Calculated properties

Q: What does MACE-MPA-0+D3(BJ) (machine-learned potential) give for AlCdInO4 (R3m)?
A: The bulk modulus B is 151 GPa.

Q: What does RPBE give for Ge3Si2Sn (Imm2) (+2.4% equibiaxial strain in (001), other strain components zero) (remark: doubtful: the gap is so narrow that the bands may be crossed or inverted)?
A: The calculated smallest direct gap is 0.020 eV.

Q: What does SCAN give for Ge3Se3SnTe (Pm) (+3.6% shear, axes [100] and [010])?
A: The harmonic mean of the directional hole effective masses is 0.263 m0.

Task: estimate the DFT (PBE) result for indium monoantimonide-I.
Answer: crystal density 5.444 g/cc, average nearest-neighbor distance 2.862 angstrom, lattice parameter a 6.609 angstrom and mean In-site bond distance (CN = 4) 2.862 angstrom
Experiment gives it a density of 5.78 g/cm³ (300 K) and a = 6.479 Å (298 K).

Q: What does DFT (PBE) give for HfO2 (Pca21) (remark: doubtful: it includes the strain energy of another functional's geometry)?
A: The formation energy from the elements is -3.42 eV per atom.
Measurements on HfO2 (P21/c) find a formation enthalpy of -1145 kJ/mol, or -3.955 eV/atom (298 K, Barin thermochemical tables).

Task: estimate the DFT (LDA) result for ordered Sb2S1.5Te1.5 (Immm) (at 8 gigapascals).
Answer: longest Sb–X distance (X = first-shell neighbor) 3.084 angstrom and volume strain εV -10.66 %

Q: What does DFT (PBE) give for C2NbTl (P63mc)?
A: The bulk modulus B is 102 GPa.

Q: What does PBE+D3(BJ) give for BiC2Ta (P3m1)?
A: The density of states N(E) averaged over approximately EF ± 0.4 eV is 0.337 states/eV per atom.